With r²SCAN, we obtain for GeScBiTe4 (I-4m2) a volume of 32 Å3/atom.

With r²SCAN, we obtain for the In_Ti defect in ThTi2O6 (C2/c) (25% In doping) a lattice parameter along the a axis of 10.92 Å, a unit-cell parameter b of 8.694 Å, a cell length c of 5.290 Å, an average distance from the dopant site to its 6 nearest neighbors of 2.147 Å and a lattice volume change on a per-atom basis of 3.587 %.

With GGA-PBEsol, we obtain for the Si_Al defect in CsCl-type RuAl (on 1 of 16 sublattice sites) a substitution energy of -0.6 eV.

With SevenNet-l3i5 (machine-learned potential), we obtain for perovskite LaScO3 a volume of 14 Å3/atom. Measurements on it find a volume of 13.31 Å³/atom (diffraction).

Calculations on Bi substituting for Se (site 4 of 4) in Hf3Ta2S6Se4 (P3m1) (1 in 12) with rev-vdW-DF2 (remark: doubtful: it includes the strain energy of another functional's geometry) yield a substitution energy of 2.7 eV.

With GGA-PBE, we obtain for the neutral Si_Au defect in LaAu2Si2 (I4/mmm) (supercell of 25 atoms) a mean radial shift ⟨Δr⟩ of the defect's first neighbours (negative if inward) of -0.007 Å and a maximum change in position of a host atom of 0.043 Å.

With BLYP, we obtain for the (010) face of TiTaSi4 (Amm2) (3.5 Å slab) an average DOS within approximately ±0.2 eV of the Fermi level of 0.950 states/eV per atom.

With PW91, we obtain for the (100) face of FeB-type HfSi (Pnma) (13.8 Å slab) (remark: doubtful: it includes the strain energy of another functional's geometry) a surface energy σ of 2.4 J m⁻².

Calculations on ScTaB2 (Pmn21) with GGA-PBEsol yield a volume of 12 Å3/atom.

With GGA-PBE, we obtain for CsPbBr3 (I4/mcm) a lattice parameter along the a axis of 8.325 Å and a cell length c of 12.15 Å.

With GGA-PBE, we obtain for the neutral Vac_Si defect (site 3 of 4) in Ir2PtNiSi4 (Pm) (32-atom cell, μ_i = μ_i(pure element)) a defect formation energy of 2.8 eV.

With rev-vdW-DF2, we obtain for a sheet of 1T-PtSe2 (P-3m1) (1 layer) a cleaving energy of 0.4 J m⁻².